DFT-HSE06 gives monoclinic C₉H₁₆O₅Si₂ in C2/c a calculated minimum direct band gap of 7.46 eV and a calculated E_gap with SO coupling of 7.44 eV.
r2SCAN+rVV10 predicts that triclinic C₇H₁₄ClNO₆ in P-1 has a calculated minimum direct band gap of 4.40 eV.
DFT-HSE06 predicts that triclinic C₇H₅Cl₂N₃ in P-1 has a calculated minimum direct band gap of 4.30 eV and a calculated E_gap with SO coupling of 4.04 eV.
DFT-HSE06 predicts that rhombohedral Ni₂MnTi₃P₆O₂₄ in R3 has a calculated minimum direct band gap of 2.16 eV.
DFT-HSE06 predicts that monoclinic InBe₂CsF₈ in C2/m has a calculated minimum direct band gap of 7.59 eV and a calculated E_gap with SO coupling of 7.53 eV.
DFT-HSE06 predicts that antifluorite sodium polonide has a calculated minimum direct band gap of 1.99 eV, a calculated E_gap with SO coupling of 1.24 eV and a calculated minimum vertical band gap in the presence of SOC of 1.24 eV.
DFT-HSE06 predicts that triclinic InKAs₂O₇ in P-1 has a calculated minimum direct band gap of 4.82 eV and a calculated E_gap with SO coupling of 4.79 eV.
DFT-HSE06 predicts that CsNdF4 in P4/mmm (remark: 4f levels left out) has a calculated minimum direct band gap of 7.94 eV.
DFT-HSE06 gives triclinic C₅H₆N₂O₂S in P-1 a calculated minimum direct band gap of 4.91 eV and a calculated E_gap with SO coupling of 4.89 eV.
DFT-HSE06 predicts that Rb3Br2Cl in Immm has a calculated minimum direct band gap of 5.66 eV, a calculated E_gap with SO coupling of 5.50 eV and a calculated minimum vertical band gap in the presence of SOC of 5.50 eV.
DFT-HSE06 predicts that orthorhombic GeSeCl₂ in Pnna has a calculated minimum direct band gap of 3.47 eV and a calculated E_gap with SO coupling of 3.44 eV.
DFT-HSE06 predicts that rhombohedral VSc₃Na₃O₈ in R-3m has a calculated minimum direct band gap of 3.08 eV.
r2SCAN+U gives orthorhombic MoCa₂NaF₈ in Cmmm a calculated minimum direct band gap of 4.85 eV.
DFT-HSE06 predicts that KV4(P4O13)(PO4)(P2O7) in P-1 has a calculated minimum direct band gap of 3.30 eV.
DFT-HSE06 predicts that monoclinic Bi₃SnK₅ in P2₁/c has a calculated minimum direct band gap of 0.46 eV and a calculated E_gap with SO coupling of 0.00 eV.
DFT-HSE06 gives cubic ScHO in F-43m a calculated minimum direct band gap of 4.99 eV and a calculated E_gap with SO coupling of 4.32 eV.
DFT-HSE06 gives monoclinic Cr₄Ga₆Se₁₅ in Cm a calculated minimum direct band gap of 0.76 eV.
DFT-r2SCAN predicts that BaH2TeO2F4 in Pmn21 has a calculated minimum direct band gap of 5.50 eV and a calculated E_gap with SO coupling of 5.26 eV. Experimentally, BaH2TeO2F4 (Pmn21) has an optical gap of 5.9 eV.
DFT-HSE06 gives triclinic Ag₂C₂O₅ in P1 a calculated minimum direct band gap of 3.63 eV and a calculated E_gap with SO coupling of 3.56 eV.
DFT-HSE06 gives tetragonal nickel dicyanamide in P4₂/mnm a calculated minimum direct band gap of 4.34 eV.
DFT-HSE06 gives orthorhombic BeBa₂As₂ in Ibam a calculated minimum direct band gap of 1.12 eV and a calculated E_gap with SO coupling of 1.05 eV.
DFT-HSE06 gives monoclinic HoNd₂Cs₃O₆ in C2/m (remark: 4f levels left out) a calculated minimum direct band gap of 4.02 eV.
r2SCAN+rVV10 predicts that C22H15NOS in P-1 has a calculated minimum direct band gap of 2.09 eV.
DFT-HSE06 gives monoclinic Sc₂BaGe₃O₁₀ in P2₁/m a calculated minimum direct band gap of 5.69 eV and a calculated E_gap with SO coupling of 5.67 eV.